Computed values

When SiPS₂ (space group P2/m) is calculated with r²SCAN+rVV10, the V/N is 22 Å^3/atom.
We ran r²SCAN+rVV10 on TaRb₂OF₅ (space group I4) and found that its calculated band gap is 5.9 eV.
When ReMnBr₂Cl₄ (space group C2) is calculated with r²SCAN with spin-orbit coupling in second variation, the μ_orb of the most magnetic atom (r2SCAN) is 0.001 μB.
When RbZn4As3 (space group P4/mmm) is calculated with r²SCAN+rVV10, the K_0 is 41 GPa.
When Hf3Ni2CuAl3 (space group P-62m) is calculated with r²SCAN, the mass density is 9.39 g/cc, the cohesive energy E_c is 5.36 eV per atom and the Fermi-level density of states is 0.37 per eV per atom.
When Sr₂SiSe₄ (space group P2₁) is calculated with GGA-PBE, the net spin moment is 0.0 μB per atom.
We ran HSE06+D3 on BiLaO₂Te (space group Cmcm) and found that its calculated band gap is 1.8 eV.
When CaSO₄ (space group P6₂22) is calculated with GGA-PBE, the mass density is 2.47 g/cc, the decomposition energy (negative if stable) is -206 meV per atom and the cohesive energy E_c is 5.09 eV per atom. Experiment gives it a density of 2.57 g/cm³ (anhydrite III, hexagonal). Experiment gives CaSO4 (Cmcm) a cohesive energy of 2887.8 kJ/mol (298 K, standard enthalpy of atomisation).
When FeSrOSe (space group P6₃mc) is calculated with r²SCAN+rVV10, the net spin moment is 0.0 μB per atom.
When ZrK₂F₆ (space group C2/c) is calculated with r²SCAN, the mass density is 3.64 g/cc, the decomposition energy (negative if stable) is -12 meV per atom and the cohesive energy E_c is 5.10 eV per atom. When ZrK2F6 (C2/c) is measured, the density is 3.48 g/cm³ (monoclinic, 293 K).
When Mg₃N₂ (space group P4̄m2) is calculated with r²SCAN, the net spin moment is 0.0 μB per atom.
We ran r²SCAN on Rb4Cu2Cd5S8 (space group P-42m) and found that its mass density is 4.41 g/cc, its decomposition energy (negative if stable) is 70 meV per atom and its cohesive energy E_c is 2.97 eV per atom.
We ran r²SCAN+U on VCl₃ (space group C2/c) and found that its V/N is 26 Å^3/atom. Measurements on VCl3 (R-3) find a volume of 22.62 Å³/atom (diffraction).
When Lu2CI (space group I41/amd) is calculated with r²SCAN, the mass density is 9.38 g/cc, the decomposition energy (negative if stable) is 548 meV per atom, the cohesive energy E_c is 4.73 eV per atom and the Fermi-level density of states is 0.39 per eV per atom.
When Mn₆ScSi₆ (space group P6/mmm) is calculated with r²SCAN, the formation energy per atom is -0.4 eV per atom.
We ran r²SCAN+U on MnCoLiO₄ (space group P4₁22) and found that its formation energy per atom is -1.8 eV per atom.